Computed values

[PET-OMAD-S (machine-learned potential)] GaInCu2O4 (C2/m), +1% [001] uniaxial strain: volume = 12.3 Å³ per atom
[PBEsol] B2 AlPd: modulus of rigidity (Hill average) = 55.84 GPa, isotropic Young's modulus in the Voigt–Reuss–Hill (VRH) scheme = 151.1 GPa, C11 = 208.1 GPa, C12 = 152.4 GPa, C44 = 88.71 GPa, ν_VRH = 0.353
[PBE] NiCo7Fe8 (P4/mmm), biaxial ε_∥ = -1%, (001) plane: a = 2.818 angstrom, c = 22.98 angstrom, crystallographic density D_x = 8.354 g/cm3, mean NN distance = 2.454 angstrom, shortest Co–neighbor distance in the first coordination shell = 2.446 angstrom, first-shell Co bond distance (max.) = 2.456 angstrom
[r²SCAN] ScBAs2 (Cm), +3% biaxial strain in the (001) plane: density of states within about 0.4 eV of the Fermi energy = 0.209 states/eV per atom
[PBE] SrReH9 (P63/mmc): compression modulus = 37 GPa
[LDA] TaTiSi4 (Pm): volume = 14.1 Å³ per atom
[rSCAN] CsCl-type FeCo, P = 3 GPa: volume = 11.2 Å³ per atom; vs experimental value: FeCo (Pm-3m) at ambient pressure: volume 11.66 Å³/atom (diffraction)
[PW91] hexagonal close-packed Pd: density of states within about 0.2 eV of the Fermi energy = 2.290 states/eV per atom
[PBEsol] ZnInH3 (Pm-3m): volume = 10.9 Å³ per atom
[LDA] antiperovskite Na3OCl: static dielectric constant = 14.7
[PBE] rock-salt HfN (remark: without LO-TO splitting): highest Γ-point phonon frequency = 490 cm^-1
[PBEsol] ZnHgSSe (R3m), -1% [0001] uniaxial strain: a = 4.084 angstrom, c = 19.75 angstrom, crystallographic density D_x = 6.581 g/cm3, mean NN distance = 2.401 angstrom, shortest Se–neighbor distance in the first coordination shell = 2.471 angstrom, first-shell Se bond distance (max.) = 2.626 angstrom
[PBE] RuCoPtSi6 (I4mm): DOS at the Fermi level = 0.384 states/eV per atom
[r²SCAN] CoRuMn2Ge2 (P-6m2): density of states within about 0.2 eV of the Fermi energy = 0.559 states/eV per atom, near-E_F spin polarization = 3.54 %, maximum site-projected spin moment = 3.419 Bohr magnetons
[PBE+D4] GaInO2 (P-6m2) (remark: doubtful): density of states within about 0.2 eV of the Fermi energy = 0.118 states/eV per atom
[LDA] Co3TaZr2 (Cm), using the Ti2TaCo3 cell parameters: density of states within about 0.4 eV of the Fermi energy = 0.812 states/eV per atom